Q: What does HSE06+D3 give for orthorhombic Ca2NaNTe in Imma, #74?
A: The theoretical Eg (direct) is 1.29 eV, the theoretical band gap in the presence of spin-orbit coupling is 1.25 eV, the density ρ is 3.84 g/cc and the energy above the convex hull of competing phases is 23 meV per atom.

Task: estimate the r2SCAN result for Pt2Bi2O7 pyrochlore.
Answer: theoretical Eg (direct) 1.17 eV and theoretical band gap in the presence of spin-orbit coupling 0.78 eV

Task: estimate the HSE06 result for orthorhombic MoRbSbO6 in Ima2, #46.
Answer: theoretical Eg (direct) 3.95 eV and theoretical band gap in the presence of spin-orbit coupling 3.90 eV

Task: estimate the HSE06 result for orthorhombic Ba3KSiS3 in Pban, #50.
Answer: theoretical Eg (direct) 1.67 eV

Task: estimate the r2SCAN result for triclinic Nb4O11 in P1, #1.
Answer: theoretical Eg (direct) 2.71 eV

Q: What does r2SCAN+U+rVV10 give for triclinic Ta2Co5Si2O14 in P-1, #2?
A: The theoretical Eg (direct) is 2.86 eV.

Task: estimate the r2SCAN result for tetragonal ZnSrAsH in P4/nmm, #129.
Answer: theoretical Eg (direct) 0.96 eV

Q: What does HSE06 give for monoclinic TaSbO5 in P2_1/c, #14?
A: The theoretical Eg (direct) is 2.62 eV.

Task: estimate the HSE06 result for monoclinic InRbSb in C2/m, #12.
Answer: theoretical Eg (direct) 0.68 eV and theoretical band gap in the presence of spin-orbit coupling 0.38 eV

Q: What does HSE06+D3 give for anti-CdCl2-type Cs2O in R-3m?
A: The theoretical Eg (direct) is 3.19 eV, the theoretical band gap in the presence of spin-orbit coupling is 2.45 eV, the density ρ is 5.08 g/cc and the energy above the convex hull of competing phases is -155 meV per atom.
When it is measured, the smallest direct gap is 2.2 eV (powder, 4.2 K, optical absorption), the band gap is 2.0 eV (n-type) and the density is 4.65 g/cm³ (hexagonal, 298 K).

Q: What does HSE06+D3 give for GeAsS3Cl in P-3?
A: The theoretical Eg (direct) is 3.42 eV, the theoretical band gap in the presence of spin-orbit coupling is 3.36 eV, the density ρ is 3.15 g/cc and the energy above the convex hull of competing phases is 24 meV per atom.

Q: What does r2SCAN+rVV10 give for Zn2Be2SeS3 in P21?
A: The theoretical Eg (direct) is 3.76 eV.